First-principles data

WC run on B1 gallium mononitride finished: V/N = 9.6 Å³ per atom; vs observed: GaN (P63mc): volume 11.52 Å³/atom (diffraction)
r2SCAN run on AlIn3As2Sb2 (space group Pmm2), +1% [010] uniaxial strain finished: V/N = 30.3 Å³ per atom
PET-MAD-S 1.6+D3(BJ) (machine-learned potential) run on Bi2MgTe4 (space group R-3m) finished: V/N = 32.2 Å³ per atom
r2SCAN+SOC run on ZnAg2GeS3Te (space group Cm) finished: V/N = 23.4 Å³ per atom
r2SCAN+rVV10 run on TeCl3 (space group Cm), at 6 GPa finished: V/N = 23.5 Å³ per atom
SevenNet-0 (machine-learned potential) run on LuRb3Br6 (space group R-3) finished: V/N = 41.1 Å³ per atom
LDA run on Zn4Hg2S3Se3 (space group P3m1), +2% [0001] uniaxial strain finished: V/N = 22.1 Å³ per atom
LDA run on TlOsOCl4 (space group C2/m) finished: V/N = 20.2 Å³ per atom
PBEsol run on ZnBe2PbSe4 (space group Pm) finished: V/N = 22.1 Å³ per atom
PBEsol run on Zn4CuY (space group R3m) finished: V/N = 15.9 Å³ per atom
OFR2 run on Ti2Se3 (space group R-3c) finished: V/N = 20.1 Å³ per atom
PBEsol run on CuSi2P3 (space group Imm2) finished: V/N = 17.7 Å³ per atom
PET-MAD-S 1.6 (machine-learned potential) run on CaCs2ICl3 (space group Immm) finished: V/N = 41.1 Å³ per atom
rVV10 run on Sn4Te5S (space group C2/m) finished: V/N = 31.8 Å³ per atom
r2SCAN+D3(BJ) run on MgCdZn4S6 (space group P3m1) finished: V/N = 20.7 Å³ per atom
PBEsol run on HgCdZnSe2Te (space group Cm) finished: V/N = 28.1 Å³ per atom